Computed values

We ran GFN1-xTB (tight binding) on Pt5S4 in P21/c (remark: without LO-TO splitting) and found that its ω_max(Γ) is 315 cm⁻¹. We ran PBE on Ga2CS in R3m (+1% strain applied along the [0001] axis) (remark: without LO-TO splitting) and found that its ω_max(Γ) is 591 cm⁻¹. When Hg4CBr4 in I4/mmm is calculated with PET-OMat-S (machine-learned potential) (remark: without LO-TO splitting), the ω_max(Γ) is 353 cm⁻¹. When NbTaK2O6 in P4/mmm is calculated with PBEsol (remark: without LO-TO splitting), the ω_max(Γ) is 819 cm⁻¹. We ran PET-OMat-S (machine-learned potential) on TaAlC2 in P3m1 (remark: without LO-TO splitting) and found that its ω_max(Γ) is 693 cm⁻¹. We ran PET-OMat-S (machine-learned potential) on 4H-ZnS in P63mc (-2.25% (0001) biaxial strain) (remark: without LO-TO splitting) and found that its ω_max(Γ) is 337 cm⁻¹. When unstrained ZnS (F-43m) is measured, the highest zone-centre phonon is 276.9 cm⁻¹ (inelastic neutron scattering at room temperature). When CuYOS in Pmm2 (+1.6% (001) biaxial strain) is calculated with MACE-MPA-0 (machine-learned potential) (remark: without LO-TO splitting), the ω_max(Γ) is 378 cm⁻¹. We ran PBE on AlGaCo2 in P4/mmm (+2% biaxial strain in (110), no Poisson relaxation) (remark: without LO-TO splitting) and found that its ω_max(Γ) is 330 cm⁻¹.